First-principles data

* rhombohedral vanadium boride (VB3) in R-3m, constrained to the WB3 lattice: PBEsol (remark: without LO-TO splitting) ω_max(Γ) 909 cm⁻¹
* BaPb2 in Pnma: r2SCAN volume 38.8 Å^3/atom
* tetragonal ordered Mg0.2Cd0.8Se in I-4: LDA mh* (harmonic average over directions) 0.176 m₀
* rhombohedral BGa4P4Sb in R3m: LDA formation enthalpy -0.11 eV atom⁻¹
* rhombohedral tungsten cobalt silicide (WCo3Si4) in R3: PET-OMat-S (machine-learned potential) formation enthalpy -0.36 eV atom⁻¹
* rhombohedral In2Al3As4Bi in R3m: PBEsol calculated bandgap energy 0.00 eV
* rhombohedral nickel cobalt selenide (NiCoSe2) in R-3m: r2SCAN softest optical mode frequency at q = 0 (negative if unstable) 93.60 cm⁻¹
* orthorhombic SZO in Pnma, +2.25% [010]/[100] shear strain: r2SCAN+D3(BJ) strain energy Es 2.069 meV per atom, shearing stress 2.140 GPa
* brownmillerite-type Sr2In2O5, +1.6% [100] uniaxial strain, lateral dimensions fixed: r2SCAN total (electronic + ionic) dielectric constant 14.0
* orthorhombic ordered GaP0.8Sb0.2 in Imm2: PBEsol B0 76 GPa
* orthorhombic hafnium magnesium nitride (Hf2MgN) in Cmcm, constrained to the Hf2ZnN lattice: HSE06 mean density of states in a window of roughly ±0.2 eV centred on EF 0.294 states/eV per atom
* rhombohedral sodium scandium copper chloride (NaScCu2Cl6) in R-3: r2SCAN (remark: doubtful) electron effective mass 3.20 m₀
* tetragonal Ag2HgGeTe4 in I-4: r2SCAN+D3(BJ)+SOC formation enthalpy -0.10 eV atom⁻¹
* tetragonal MgSc3Mn2 intermetallic in P4/mmm, constrained to the MgSc3Ru2 lattice: PET-OMat-S (machine-learned potential) (remark: without LO-TO splitting) ω_max(Γ) 248 cm⁻¹
* cubic barium hafnium oxide (Ba6HfO8) in Fm-3m, pressure: 1 GPa: PBEsol volume 20.0 Å^3/atom
* rock-salt TaC in Fm-3m, -1.6% biaxial strain in the (110) plane: N12 mean density of states in a window of roughly ±0.2 eV centred on EF 0.296 states/eV per atom, Fermi velocity averaged over the Fermi surface 9.766 10⁵ m/s, isotropically averaged Drude plasma energy 8.515 eV, direction-averaged resistivity scaling figure of merit (ρ0λ) 6.770 10⁻¹⁶ Ω m², average of the two in-plane principal stresses (tension taken as positive) -12.28 GPa [lab value: unstrained TaC (Fm-3m): plasma energy 7.9 eV (fit to optical phase data)]